First-principles data

compound  symmetry  functional  result  measured
Hf4Zr3N  #139  r²SCAN  magnetization M 0.0 μ_B/atom  -
ScGeNbO6  #60  r²SCAN  atomic volume 11 Å3/atom  -
CoNi2Ge2  #62  r²SCAN  maximum local moment m_max 0.70 Bohr magnetons; magnetisation μ0M 0.04 T; abs(P(EF)) 21 %  -
Ta2Re2OsIn  #164  r²SCAN  calculated E_gap 0.0 eV  -
CaAg4MgO4  #194  r²SCAN  volumetric mass density 7.04 g/cm3; E_hull (compound itself excluded from the hull) 151 meV/atom; cohesive energy (E_coh) 3.85 eV per atom; density of states at the Fermi level 0.51 per eV per atom  -
Ag3VO4  P21212  r²SCAN  heat of formation -1.2 eV per atom  -
NiGe2O5  #8  r2SCAN+U  atomic volume 11 Å3/atom  -
BaMnFe3O7  #5  HSE06  magnetization M 0.0 μ_B/atom  -
LiMnOs3  #12  r²SCAN  magnetization M 0.0 μ_B/atom  -
CuCd2O3  #14  r2SCAN+U  calculated smallest direct gap 0.44 eV  -
CoF3  #15  r2SCAN+U  atomic volume 12 Å3/atom  CoF3 (R-3c): volume = 12.09 Å³/atom (diffraction)
Ti5Co2GaC5  P4/mmm  r²SCAN  volumetric mass density 5.85 g/cm3; E_hull (compound itself excluded from the hull) 44 meV/atom; cohesive energy (E_coh) 6.42 eV per atom; density of states at the Fermi level 0.43 per eV per atom  -